Computed values

Q: What does vdW-DF-C09 give for Pt₃Ni [P4/mmm] (uniaxial strain ε = -0.8% along [001])?
A: The DOS near EF (about ±0.2 eV) is 1.641 states/eV per atom, the mean Fermi velocity ⟨vF⟩ is 3.125 10⁵ m/s, the spin polarization ratio near the Fermi energy is -16.27 % and the maximum site-projected spin moment is 0.603 Bohr magnetons.

Task: estimate the r²SCAN+SOC result for CrCoPt₂ [P4/mmm] (remark: doubtful: the cells may be in different spin or electronic states, so their differences needn't come from the stated change).
Answer: DOS near EF (about ±0.2 eV) 0.887 states/eV per atom, maximum site-projected spin moment 2.821 Bohr magnetons and maximum absolute local orbital moment 0.075 Bohr magnetons

Q: What does r²SCAN give for Cr2Ru3Al [P4/mmm]?
A: The DOS near EF (about ±0.2 eV) is 0.801 states/eV per atom, the spin polarization ratio near the Fermi energy is 86.01 % and the maximum site-projected spin moment is 1.989 Bohr magnetons.

Task: estimate the vdW-DF-C09 result for Zr2Si [I4/mcm] (+2.4% uniaxial strain along [110], other dimensions held).
Answer: DOS near EF (about ±0.2 eV) 0.525 states/eV per atom

Task: estimate the r²SCAN+rVV10 result for marcasite rhodium pernitride.
Answer: DOS near EF (about ±0.2 eV) 0.528 states/eV per atom

Q: What does PBEsol+SOC give for YbPd₅Al₂ [I4/mmm] (remark: doubtful)?
A: The DOS near EF (about ±0.2 eV) is 0.352 states/eV per atom.

In experiments on unstrained FeAl (Pm-3m), the ordered moment is 0 μB (for Fe).
Task: estimate the HSE06 result for B2 iron monoaluminide (uniaxial strain ε = -1% along [110]) (remark: doubtful: the cells may be in different spin or electronic states, so their differences needn't come from the stated change).
Answer: DOS near EF (about ±0.2 eV) 0.163 states/eV per atom, spin polarization ratio near the Fermi energy -16.12 % and maximum site-projected spin moment 1.039 Bohr magnetons

Q: What does HSE06+D3(BJ) give for IrSnSe4 [P2/m]?
A: The DOS near EF (about ±0.2 eV) is 0.254 states/eV per atom.